CdIn<sub>2</sub>SnN<sub>4</sub> (space group I-42m) / HSE06 / computed E<sub>g</sub> (direct): 0.600 eV / direction-averaged hole mass m<sub>h</sub> (harmonic mean): 0.194 mₑ
In<sub>3</sub>Ga<sub>4</sub>P<sub>4</sub>As<sub>3</sub> (space group R3m), on the lattice of In3Al4P4As3 / HSE06 / computed E<sub>g</sub> (direct): 0.782 eV
cuprite cuprous oxide / r2SCAN+rVV10 / computed E<sub>g</sub> (direct): 0.810 eV [experiment: band gap = 2.1 eV (cuprite)]
LiTiNO (space group P-6m2) / PBEsol / computed E<sub>g</sub> (direct): 0.660 eV
NaRhSSe (space group R3m) / MS2 / computed E<sub>g</sub> (direct): 1.377 eV
Ba<sub>2</sub>CuO<sub>2</sub>F (space group R-3m), +2% biaxial strain in the (0001) plane / vdW-DF-cx / computed E<sub>g</sub> (direct): 2.270 eV
CsI<sub>2</sub> (space group C2/m), +4.5% shear strain between [010] and [100] / HSE06 / computed E<sub>g</sub> (direct): 2.635 eV / strain energy per atom: 0.909 meV/atom / shearing stress: 0.108 GPa
GaGeO<sub>3</sub> (space group P-31m), -3.6% uniaxial strain along [11-20], other dimensions held / HSE06 / computed E<sub>g</sub> (direct): 4.531 eV
ilmenite-type magnesium metagermanate (space group R-3), -3% uniaxial strain along [0001] / HSE06 / computed E<sub>g</sub> (direct): 5.950 eV [experiment: unstrained MgGeO3 (Pbca): optical gap = 5.68 eV (polycrystal, 295 K, diffuse reflectance)]
Cd<sub>2</sub>Sn<sub>2</sub>As<sub>2</sub>BiSb (space group C2), at 1 GPa / HISS / computed E<sub>g</sub> (direct): 0.295 eV
GaAl<sub>2</sub>N<sub>3</sub> (space group P4/nmm), +1.2% biaxial strain in the (110) plane / DD-RSH-CAM / computed E<sub>g</sub> (direct): 4.301 eV [experiment: GaAl2N3 (alloy, P63mc): band gap = 4.87 eV (film, optical transmittance and reflectance)]
zinc-blende ZnSe / GW (G0W0 from HSE06) / computed E<sub>g</sub> (direct): 2.920 eV [experiment: band gap = 2.82 eV]
arsenopyrite-type FeAsTe, -3% uniaxial strain along [010], other dimensions held / LDA / computed E<sub>g</sub> (direct): 0.805 eV
Si<sub>2</sub>Sb<sub>2</sub>TeSe<sub>5</sub> (space group P1), at 1 GPa / HSE06+D3(BJ) / computed E<sub>g</sub> (direct): 0.781 eV
AuCuAl<sub>2</sub>Se<sub>4</sub> (space group I-4) / CAM-B3LYP / computed E<sub>g</sub> (direct): 4.436 eV
Pb<sub>2</sub>Nb<sub>2</sub>O<sub>7</sub> (space group Cmc2<sub>1</sub>) / HSE06 / computed E<sub>g</sub> (direct): 4.069 eV
SrCaSb (space group I4/mmm), at 4 GPa / HSE06 / computed E<sub>g</sub> (direct): 0.558 eV
Cd<sub>6</sub>MgSe<sub>3</sub>Te<sub>4</sub> (space group R3m) / HSEsol / computed E<sub>g</sub> (direct): 1.041 eV / direction-averaged hole mass m<sub>h</sub> (harmonic mean): 0.298 mₑ
LaHCl<sub>2</sub> (space group P6<sub>3</sub>/mmc) / HSE06+D3(BJ) / computed E<sub>g</sub> (direct): 5.667 eV
B1 strontium oxide, +2.25% uniaxial strain along [001] / HSE06 / computed E<sub>g</sub> (direct): 4.815 eV [experiment: SrO (Fm-3m): smallest direct gap = 5.79 eV (at X, at an unstated temperature, by optical measurements, on a single crystal)]
scheelite-type lead molybdate, at 9 GPa / HSE06 / computed E<sub>g</sub> (direct): 3.282 eV
In<sub>2</sub>AlGaAs<sub>2</sub>Sb<sub>2</sub> (space group Pm), +1.5% biaxial strain in the (001) plane / r2SCAN / computed E<sub>g</sub> (direct): 0.154 eV
NaLiMgSe<sub>2</sub> (space group P3m1) / HSE06 / computed E<sub>g</sub> (direct): 3.130 eV
BeCu<sub>2</sub>SnTe<sub>4</sub> (space group I-4), -2.4% uniaxial strain along [100], other dimensions held / HISS / computed E<sub>g</sub> (direct): 1.477 eV / strain energy per atom: 3.951 meV/atom / tension-positive uniaxial stress: -1.984 GPa
TlScCl<sub>2</sub>F<sub>4</sub> (space group C2/m) / HSE06 / computed E<sub>g</sub> (direct): 3.527 eV
Mg<sub>2</sub>Pb<sub>3</sub>S<sub>5</sub> (space group R-3m), +2% uniaxial strain along [1-100], other dimensions held / PBEsol0 / computed E<sub>g</sub> (direct): 1.798 eV / strain energy per atom: 2.791 meV/atom / tension-positive uniaxial stress: 1.965 GPa
YTaN<sub>2</sub>O (space group Fmm2), on the lattice of LaTaN2O / B3PW91 / computed E<sub>g</sub> (direct): 3.230 eV [experiment: unstrained YTaN2O (alloy, Pnma): band gap = 2.1 eV (diffuse reflectance)]
cadmium silicon phosphide chalcopyrite / HSE06 / computed E<sub>g</sub> (direct): 2.027 eV [experiment: smallest direct gap = 2.71 eV (300 K, reflectance spectra)]
alpha-magnesium hydride, at 3 GPa / HSEsol / computed E<sub>g</sub> (direct): 5.805 eV
OII-hafnium oxide, +2.4% biaxial strain in the (001) plane / HSE06 / computed E<sub>g</sub> (direct): 5.085 eV / strain energy per atom: 14.97 meV/atom / mean biaxial stress (tension positive): 9.613 GPa [experiment: unstrained HfO2 (phase not stated): smallest direct gap = 5.9 eV]
Ca<sub>2</sub>ZrGeN<sub>4</sub> (space group P2/m), at 4 GPa / HSE06 / computed E<sub>g</sub> (direct): 1.705 eV
Hf4TiS6Se4 (space group P3m1), +0.5% uniaxial strain along [1-100] / HSE06+D3(BJ) / computed E<sub>g</sub> (direct): 0.964 eV / strain energy per atom: 0.235 meV/atom / tension-positive uniaxial stress: 0.700 GPa